Calculated properties

NaMgAs(001) surface (P4/nmm), 14.2 Å film | PET-OMAD-S (machine-learned potential) | E_surf: 0.26 J/m²
RhCo(100) surface (C2/m), 16.6 Å film | GGA-PBEsol | average nearest-neighbor distance: 2.501 Å | slab thickness d between the centres of the outermost atoms: 14.62 Å | closest atom–atom distance: 2.423 Å
Ta2Ga3Ag3 (P-4m2) | LDA (remark: doubtful: it includes the strain energy of another functional's geometry) | E_f: 0.25 eV/atom
BiSb5As6 (Cm) | GGA-PBE | average DOS within approximately ±0.4 eV of the Fermi level: 0.177 states/eV per atom | ΔH_mix relative to SbAs (C2/m) and BiAs (C2/m): 1.140 meV/atom
Sc2InAlN4 (Pmmm) | GGA-PBEsol | mean atomic volume: 11.0 Å³ per atom
WZ aluminium arsenide(10-10) surface, 10.5 Å film | GGA-PBE | computed bandgap energy: 1.57 eV [measured: bulk AlAs (zinc blende, F-43m): band gap 2.1 eV (photoresponse of surface barrier contact)]
SnGe3Se2Te2(010) surface (Cm), 10.3 Å film | HSE06@PBE | electron affinity (EA): 3.92 eV
Ag2LiZn (P4/mmm) | r²SCAN | D_calc: 7.832 g/cm³ | average nearest-neighbor distance: 2.707 Å | avg. distance from Zn to its 8 NNs: 2.707 Å | avg. distance from Li to its 8 NNs: 2.707 Å
InGaAl4N6 (Pm) | LDA | conduction-band effective mass: 0.24 m_0
Ge2N2O(010) surface (Cmc2_1), 5.8 Å film | GGA-PBE | computed min. direct gap: 1.702 eV
WRuO4(100) surface (Cmmm), 3.4 Å film | PET-OMAD-S (machine-learned potential) | E_surf: 2.05 J/m²
rock-salt strontium monoxide(001) surface, 7.7 Å film | GGA-PBEsol | electron affinity (EA): 1.18 eV [measured: SrO (Fm-3m): electron affinity 1 eV]
orthorhombic CV2(010) surface, 5.7 Å film | LDA | computed bandgap energy: 0.00 eV [measured: bulk VC0.5 (alloy, orthorhombic, Pbcn): band gap 0 eV (a metal, no gap)]
Janus PtSSe (P3m1) | GGA-PBEsol (remark: doubtful) | average DOS within approximately ±0.2 eV of the Fermi level: 0.159 states/eV per atom
AgCu2Sn (Cmcm) | GGA-PBEsol | average DOS within approximately ±0.4 eV of the Fermi level: 0.283 states/eV per atom
rock-salt NaCl(001) surface (Fm-3m), 14.0 Å film | MS2 (remark: doubtful: it includes the strain energy of another functional's geometry) | E_surf: 0.18 J/m² [measured: surface energy 0.3 J/m² ((001) face, extrapolated to 0 K, cleavage or contact angle)]
MgCdS2(11-20) surface (R3m), 8.1 Å film | HSE06@PBE | electron affinity (EA): 3.59 eV
CoNiSi2 (Pmc21) | GGA-PBEsol | average DOS within approximately ±0.4 eV of the Fermi level: 0.340 states/eV per atom
HfCrFe2 (P4/mmm) | GGA-PBEsol | average DOS within approximately ±0.4 eV of the Fermi level: 1.231 states/eV per atom
6H-carborundum, point defect N_{C} (site 3 of 3), 1 in 24 | GGA-PBE (remark: doubtful) | net spin magnetization integrated over the cell: 0.286 μ_B | highest spin moment of any atom: 0.016 μ_B
C15 TaCo2, point defect Mo_{Ta}, 12.5% Mo | GGA-PBE | unit-cell parameter a: 6.707 Å | doped-site bond distance d_avg, averaged over the 16 nearest neighbours: 2.795 Å | change in cell volume per atom: -0.580 %
Ga3AlO6 (R3), point defect Ge_{Ga} (site 1 of 3), 1 in 12 | GGA-PBEsol (remark: doubtful: it includes the strain energy of another functional's geometry) | ΔE_sub: 2.41 eV
Sn2GeSi (Fmm2) | GGA-PBEsol | mean atomic volume: 22.0 Å³ per atom
Ba2Te3(110) surface (I4_1md), 7.0 Å film | rSCAN | electron affinity (EA): 3.45 eV
Cs2AgInCl6 double perovskite (Fm-3m) | r²SCAN | mean atomic volume: 29.1 Å³ per atom [measured: volume 28.68 Å³/atom (213 K, diffraction)]
W2MoN3 (P-6m2), point defect V_{W}^{0}, 24-atom cell | GGA-PBEsol | average DOS within approximately ±0.4 eV of the Fermi level: 0.442 states/eV per atom
B2 iron monoaluminide(110) surface, 16.3 Å film | GGA-PBE | average DOS within approximately ±0.2 eV of the Fermi level: 1.036 states/eV per atom | spin polarisation of the electronic states near the Fermi level: -58.14 % | highest spin moment of any atom: 1.989 μ_B
Cs2CdHgF6 (Fm-3m) | PET-MAD-S 1.6 (machine-learned potential) | mean atomic volume: 18.6 Å³ per atom
scandium orthoaluminate (R3c) | HSE | computed largest gap near E_F: 6.698 eV | computed occupied-unoccupied gap: 6.698 eV
WMoO6 (Pm), sheet, 2 layers | LDA (remark: doubtful) | ionization potential (IP): 9.07 eV
diantimony trisulfide (C2/m), point defect S_{Sb}^{0} (3-fold site), 30-atom cell | PBE+D3(BJ) | net spin magnetization integrated over the cell: 1 μ_B | highest spin moment of any atom: 0.210 μ_B
Hf3ZrC4 (Pmmm) | r²SCAN | average DOS within approximately ±0.4 eV of the Fermi level: 0.126 states/eV per atom